Task: estimate the MACE-MPA-0 (machine-learned potential) result for ordered Li₃OCl₀.₅Br₀.₅ (P4/mmm) (+2.4% uniaxial strain along [001]) (remark: without LO-TO splitting).
Answer: ω_max(Γ) 514 cm-1

Q: What does DFT (PBE) give for ordered Ga₀.₅Al₀.₅As₀.₅Sb₀.₅ (Pmm2) (remark: without LO-TO splitting)?
A: The ω_max(Γ) is 333 cm-1.

Task: estimate the PET-OMAD-S (machine-learned potential) result for Cu₂Au (P3̄m1) (-3% uniaxial strain along [0001]) (remark: without LO-TO splitting).
Answer: ω_max(Γ) 253 cm-1

Q: What does r2SCAN meta-GGA give for Cd₅MgS₆ (P3m1) (remark: without LO-TO splitting)?
A: The ω_max(Γ) is 369 cm-1.

Task: estimate the DFT (PBEsol) result for 4H-ZnSe (P63mc) (+3.6% biaxial strain in the (0001) plane, other dimensions held) (remark: without LO-TO splitting).
Answer: ω_max(Γ) 222 cm-1
Experimentally, unstrained ZnSe (zincblende, F-43m) has a highest zone-centre phonon of 207 cm⁻¹ (Raman scattering).

Q: What does r2SCAN meta-GGA give for InY₂N₃ (P3̄m1) (remark: without LO-TO splitting)?
A: The ω_max(Γ) is 577 cm-1.

Q: What does DFT (PBEsol) give for Ti₄C₃N (Pm3̄m) (remark: without LO-TO splitting)?
A: The ω_max(Γ) is 604 cm-1.

Task: estimate the DFT (PBEsol) result for CuCsRbBr₄ (I4̄m2) (remark: without LO-TO splitting).
Answer: ω_max(Γ) 232 cm-1